Computed values

Li4CuGaSe4 (space group P2_1/m, monoclinic) was studied in r²SCAN, where its cell volume per atom equals 18.8 Å³ per atom.
Mg2ZnO3 (space group Immm, orthorhombic) was studied in r2SCAN+rVV10, where its crystal density equals 4.79 g/cm³, its formation energy with respect to competing phases equals 23 meV atom⁻¹ and its cohesive energy equals 4.86 eV per atom.
VSiSe3 (space group R-3, rhombohedral) was studied in r2SCAN+rVV10, where its crystal density equals 4.74 g/cm³, its formation energy with respect to competing phases equals 28 meV atom⁻¹ and its cohesive energy equals 4.29 eV per atom.
Within HSE, defect chalcopyrite ZnAl2Te4 is found to have a calculated Eg of 2.44 eV.
A H_i center in Y2PtSb2 (space group R3m, rhombohedral) was studied in r²SCAN, where its binding energy of an extra hydrogen atom to the host lattice equals -0.67 eV, its excess volume of the cell with one added H atom over the pristine cell equals 2.0 Å3 and its change in total magnetic moment of the cell on adding one H atom equals 0.00 μB.
KTlInAlTe4 (space group P4/nbm, tetragonal) was studied in r2SCAN+rVV10, where its bulk modulus K equals 25 GPa.
Ti3W2N6 (space group Cmmm, orthorhombic) was studied in r²SCAN, where its cell volume per atom equals 10.2 Å³ per atom.
Within r²SCAN, CaFe3B2 (space group P6/mmm) is found to have a cell volume per atom of 11.8 Å³ per atom.
Zr3N (space group P6_322, hexagonal) was studied in LDA, where its magnetic moment per atom equals 0.00 μB per atom.
Within r²SCAN, BaSiSeS2 (space group Pnma) is found to have a magnetic moment per atom of 0.00 μB per atom.
Within r2SCAN+rVV10, RbBa3Hf3O8F3 (space group P4/nmm, tetragonal) (remark: or more) is found to have a maximum directional electron effective mass of 50 m_e and a maximum eigenvalue of the hole effective-mass tensor of 50 m_e.
In experiments on SiSe2 (phase not stated), the band gap is 2.4 eV. SiSe2 (space group P-3m1, trigonal) was studied in HSE, where its calculated Eg equals 1.06 eV.
Within r²SCAN, Mg3AsN (space group Ibca, orthorhombic) is found to have a cell volume per atom of 17.7 Å³ per atom.
Within r2SCAN+D4, rhombohedral WS2(11-20) surface is found to have a surface energy σ of 2.20 J m⁻².
Within HSE, Sr3Ti2Ta2O12 (space group Pn-3m, cubic) is found to have a magnetic moment per atom of 0.00 μB per atom.
Within r²SCAN, Sr14Mg27Sb28 (space group P3) is found to have a magnetic moment per atom of 0.00 μB per atom.
Within r²SCAN, LaScS2 (space group R-3m, rhombohedral) is found to have an E_form of -2.24 eV per atom.
TiCr4As3S (space group C2/m, monoclinic) was studied in GGA-PBEsol, where its modulus of rigidity (G) equals 99 GPa and its Young's modulus E equals 245 GPa.
BaSr3Ga2Nb2O12 (space group P4/nmm, tetragonal) was studied in r²SCAN, where its calculated Eg equals 3.75 eV.
K2Li3Ba2Al3As6 (space group P-4m2, tetragonal) was studied in r2SCAN+rVV10, where its crystal density equals 4.07 g/cm³, its formation energy with respect to competing phases equals 26 meV atom⁻¹ and its cohesive energy equals 3.49 eV per atom.
Within r²SCAN, Ca2PtTiSi2O10 (space group Pc, monoclinic) is found to have a cell volume per atom of 11.6 Å³ per atom.
Li2PdSn (space group F-43m, cubic) was studied in r2SCAN+rVV10, where its modulus of rigidity (G) equals 32 GPa and its Young's modulus E equals 84 GPa.
Within r²SCAN, T′-La2CuO4 is found to have an area-averaged γ of the equilibrium crystal shape (ECS) of 0.95 J m⁻², a degree of flatness of the equilibrium particle shape of 1.22, a Wulff shape elongation of 1, a sphericity of the Wulff shape of 0.91 and an E_form (5 nm NP) of -2.762 eV per atom.
Within r²SCAN, Zr3Ta8C7 (space group R-3m, rhombohedral) (NM calculation) is found to have a crystal density of 12.17 g/cm³, a cohesive energy of 8.12 eV per atom and a N(EF) of 0.417 per eV per atom.
Within r²SCAN, CaAgSnSbO6 (space group R-3, rhombohedral) is found to have a crystal density of 5.92 g/cm³, a formation energy with respect to competing phases of 87 meV atom⁻¹ and a cohesive energy of 4.58 eV per atom.
Y2Nb3Ge4 (space group Pnma, orthorhombic) was studied in r²SCAN, where its cell volume per atom equals 18.9 Å³ per atom.
PbBi2Sc2SnO12 (space group Cmm2, orthorhombic) was studied in r2SCAN+rVV10, where its bulk modulus K equals 174 GPa.
Experiment gives MgCl2 (P-3m1) a volume of 22.68 Å³/atom (diffraction). MgCl2 (space group Pnnm, orthorhombic) was studied in r²SCAN, where its cell volume per atom equals 21.7 Å³ per atom.
Li3Mg6TiTaO12 (space group F222, orthorhombic) was studied in r²SCAN, where its calculated Eg equals 3.48 eV.
RaHfN2(001) surface (space group P4/nmm, tetragonal) was studied in r2SCAN+rVV10, where its semilocal ionization energy equals 1.56 eV and its EA (semi-local DFT) equals 0.21 eV.
Ni3Ga3Al(110) surface (space group Ia-3d, cubic) was studied in r²SCAN (remark: on the Ni3Ga4 side of (110), nearest to Ni), where its H2 dissociation barrier starting from the gas-phase molecule at the r2SCAN level equals 0.04 eV.
SrMgTe2 (space group P-3m1, trigonal) was studied in DD-r2SCANH with spin-orbit coupling, where its DD-r2SCANH minimum direct gap minus fundamental gap equals 1.00 eV.